Simulation summary

We ran PBE on rhombohedral BiFeO<sub>3</sub> (No. 161) (remark: doubtful: it includes the strain energy of another functional's geometry) and found that its E<sub>form</sub> is -1.26 eV atom⁻¹.
We ran MACE-MPA-0 (machine-learned potential) on Zr2Ta5C7 (C2/m) and found that its E<sub>form</sub> is -0.75 eV atom⁻¹.
We ran PET-MAD-S 1.6 (machine-learned potential) on Cu1 Zr1 (No. 166) (remark: doubtful: it relaxed to a cell whose proportions differ from the given one's by over 8%) and found that its E<sub>form</sub> is 0.18 eV atom⁻¹.
We ran PBE+U on O8 S2 Tl1 V1 (No. 2) and found that its E<sub>form</sub> is -2.01 eV atom⁻¹.
Measurements on HfTiO4 (orthorhombic alpha-PbO2 type, disordered, Pbcn) find a formation enthalpy of -2034 kJ/mol (powder, 298 K, oxide-melt solution calorimetry with tabulated oxide enthalpies). When ordered Hf<sub>0.5</sub>Ti<sub>0.5</sub>O<sub>2</sub> (No. 115) is calculated with SevenNet-0 (machine-learned potential), the E<sub>form</sub> is -3.21 eV atom⁻¹.
When Al1 Cu1 O2 (No. 123) is calculated with r2SCAN (remark: doubtful: it includes the strain energy of another functional's geometry), the E<sub>form</sub> is -1.46 eV atom⁻¹.
We ran PBE+U on Fe1 Ga1 O4 Zn1 (No. 74) and found that its E<sub>form</sub> is -1.95 eV atom⁻¹.
We ran r2SCAN on Ba1 Hf2 O6 Sr1 (No. 225) (remark: doubtful: it includes the strain energy of another functional's geometry) and found that its E<sub>form</sub> is -3.71 eV atom⁻¹.
When Hf1 N5 Nb2 Zr2 (No. 8) is calculated with PBE (remark: doubtful: it includes the strain energy of another functional's geometry), the E<sub>form</sub> is -1.64 eV atom⁻¹.
When Nb4 O1 Sb2 (No. 187) is calculated with MACE-MPA-0 (machine-learned potential) (remark: doubtful: it relaxed to a cell whose proportions differ from the given one's by over 8%), the E<sub>form</sub> is -0.31 eV atom⁻¹.
We ran LDA on Pb2BiTaO6 (P4/mmm) and found that its E<sub>form</sub> is -1.80 eV atom⁻¹.
We ran SevenNet-0 (machine-learned potential) on Al5 Co3 Cu4 (No. 35) and found that its E<sub>form</sub> is -0.06 eV atom⁻¹.